tetragonal Fe2B
functional: vdW-DF3-opt2
net magnetic moment μ: 1.2 Bohr magnetons per atom
experimental value: saturation moment per atom = 1.27 μB (extrapolated to 0 K)

CrF3 [R-3c, rhombohedral]
functional: PBE+U
remark: in its own antiferromagnetic order
net magnetic moment μ: 0.0 Bohr magnetons per atom

Nb3Ir [Pm-3n, cubic]
functional: r²SCAN+D3
net magnetic moment μ: 0.0 Bohr magnetons per atom

tetragonal Nb5Ge3
functional: rVV10
net magnetic moment μ: 0.0 Bohr magnetons per atom

NaCl-type YbP
functional: vdW-DF3-opt2
net magnetic moment μ: 0.0 Bohr magnetons per atom

KFeO2 [Pbca]
functional: vdW-DF2
remark: in its own antiferromagnetic order
net magnetic moment μ: 0.0 Bohr magnetons per atom

fcc Ni
functional: revPBE
net magnetic moment μ: 0.7 Bohr magnetons per atom
experimental value: saturation moment per atom = 0.606 μB (extrapolated to 0 K)

perovskite KCoF3
functional: B3LYP
remark: in its own antiferromagnetic order
net magnetic moment μ: 0.0 Bohr magnetons per atom

CeRu2Si2 [I4/mmm]
functional: vdW-DF2
net magnetic moment μ: 0.2 Bohr magnetons per atom

BaMn2Sb2 [I4/mmm, tetragonal]
functional: PBE
remark: in its own antiferromagnetic order
net magnetic moment μ: 0.0 Bohr magnetons per atom

ZrAu2 [I4/mmm, tetragonal]
functional: MS2
net magnetic moment μ: 0.1 Bohr magnetons per atom

FeAl2O4 [Fd-3m]
functional: LDA
remark: in its own antiferromagnetic order
net magnetic moment μ: 0.0 Bohr magnetons per atom

D022 VNi3 [I4/mmm]
functional: BLYP
net magnetic moment μ: 0.0 Bohr magnetons per atom

CsMnBr3 [P6_3/mmc, hexagonal]
functional: revPBE
remark: in its own antiferromagnetic order
net magnetic moment μ: 0.0 Bohr magnetons per atom

Cs2AgF4 [Cmce, orthorhombic]
functional: HSE06+D3
net magnetic moment μ: 0.1 Bohr magnetons per atom
experimental value: saturation moment per atom = 0.1143 μB (K2NiF4-type layered perovskite, powder, 5 K, field-magnetization scan)

MnGeP2 chalcopyrite
functional: r²SCAN0
remark: in its own antiferromagnetic order
net magnetic moment μ: 0.0 Bohr magnetons per atom